{"formula": "CrPS4", "sg": "C2/m", "xc": "DFT-HSE06", "computed band gap [eV]": 2.02, "lab value": "optical gap 1.4 eV (optical absorption edge)"}
{"formula": "ordered Ge1.5Si1.5N4", "sg": "R3, No. 146", "xc": "PBE0@PBE", "computed band gap [eV]": 5.33}
{"formula": "PtCo3GeSi3", "sg": "R3", "xc": "PET-OMat-S (machine-learned potential)", "elastic constant C44 [GPa]": 65.02, "Poisson's ratio (Hill average)": 0.343, "longitudinal speed of sound in a polycrystal [km/s]": 5.580, "transverse speed of sound in a polycrystal [km/s]": 2.731, "elastic Debye temperature [K]": 396.6}
{"formula": "half-Heusler MgAuSn", "xc": "PET-MAD-S 1.6 (machine-learned potential)", "volume [Å³ per atom]": 22.3, "lab value": "volume 21.95 Å³/atom (diffraction)"}
{"formula": "Au3Cu4", "sg": "Imm2, No. 44", "case": "(001) plane strained biaxially by -1%", "xc": "EAM (force field)", "remark": "doubtful: it relaxed to a cell whose proportions differ from the given one's by over 8%", "volume [Å³ per atom]": 13.7}
{"formula": "HfZrCl8", "sg": "P2", "xc": "PET-MAD-S 1.6+D3(BJ) (machine-learned potential)", "volume [Å³ per atom]": 27.3}
{"formula": "RuTaO4", "sg": "P21/c, No. 14", "xc": "SevenNet-0 (machine-learned potential)", "shear modulus (Hill average) [GPa]": 78.96, "Young's modulus (Hill average) [GPa]": 213.7, "Poisson's ratio (Hill average)": 0.353, "longitudinal speed of sound in a polycrystal [km/s]": 6.181, "transverse speed of sound in a polycrystal [km/s]": 2.945, "elastic Debye temperature [K]": 450.1}
{"formula": "Mo2SeTe3", "sg": "P3m1", "case": "-3% uniaxial strain along [0001]", "xc": "rev-vdW-DF2", "mean transverse strain [%]": 0.280}
{"formula": "NiZnSn2O6", "sg": "R3, No. 146", "xc": "PBE+U", "formation energy [eV per atom]": -1.82}
{"formula": "ordered Sn0.5Si0.5O2", "sg": "I41/amd, No. 141", "xc": "rigid-ion Morse (force field)", "volume [Å³ per atom]": 10.7}
{"formula": "ordered In2S1.5Se1.5", "sg": "P2/m, No. 10", "case": "(001) plane strained biaxially by -3%", "xc": "HSE06+D3(BJ)-ATM", "computed band gap [eV]": 0.73}
{"formula": "h-BN", "sg": "P63/mmc, No. 194", "case": "+2% [11-20] uniaxial strain", "xc": "HSE06@PBE", "computed band gap [eV]": 4.71, "lab value": "unstrained BN (hexagonal, P63/mmc): band gap 6.0 eV (direct)"}
{"formula": "WCoNi2Si8", "sg": "P2/m, No. 10", "xc": "DFT-PBE", "mean distance from the W site to its 8 nearest neighbours [Å]": 2.523}
{"formula": "ordered Hf0.25Zr0.5Ti0.25O2", "sg": "C2/m, No. 12", "xc": "DFT-PBEsol", "lattice constant a [Å]": 9.534, "lattice constant b [Å]": 6.324, "lattice constant c [Å]": 4.787, "density [g/cm³]": 6.176, "mean distance to the nearest neighbour [Å]": 2.013, "β of the conventional cell [°]": 90.19}
{"formula": "Ga3PAsSb", "sg": "Cm, No. 8", "xc": "PET-OMat-S+D3(BJ) (machine-learned potential)", "lowest optical phonon at the zone centre (negative if imaginary) [cm⁻¹]": 43.22}
{"formula": "K5NBr2", "sg": "P4/mmm, No. 123", "case": "under an applied pressure of 2 GPa", "xc": "PET-OMat-S (machine-learned potential)", "volume [Å³ per atom]": 30.5}
{"formula": "NaLaHfSnO6", "sg": "I-4", "case": "+0.8% uniaxial strain along [110]", "xc": "PBE0@PBE", "computed band gap [eV]": 6.91}
{"formula": "ordered Si0.5Ge0.5", "sg": "R-3m, No. 166", "xc": "Tersoff (force field)", "lowest optical phonon at the zone centre (negative if imaginary) [cm⁻¹]": 142.6}
{"formula": "MoTe2", "case": "2D form", "xc": "DFT-PBEsol", "computed band gap [eV]": 1.21}
{"formula": "CaCl2-type CaBr2", "sg": "Pnnm, No. 58", "case": "(100) plane strained biaxially by -2.4%", "xc": "vdW-DF-cx", "remark": "without LO-TO splitting", "highest zone-center phonon [cm⁻¹]": 230}
{"formula": "Ru6Rh7Co", "sg": "P3m1", "case": "+2% biaxial strain in the (0001) plane, other dimensions held", "xc": "DFT-PBE", "remark": "doubtful", "energy relative to the unstrained cell [meV/atom]": 20.15}
{"formula": "CrSi2", "sg": "Fm-3m", "xc": "HSEsol", "magnetic moment [μB per atom]": 1.14}
{"formula": "Ba2H3NO6", "sg": "P-62m", "case": "+2% uniaxial strain along [0001]", "xc": "DFT-PBEsol", "hole mass (harmonic mean over directions) [m_e]": 1.329, "energy relative to the unstrained cell [meV/atom]": 1.005, "uniaxial stress, positive in tension [GPa]": 1.534}
{"formula": "Cs2AuPI6", "sg": "P4/mmm", "xc": "r²SCAN+D3(BJ)", "volume [Å³ per atom]": 37.9}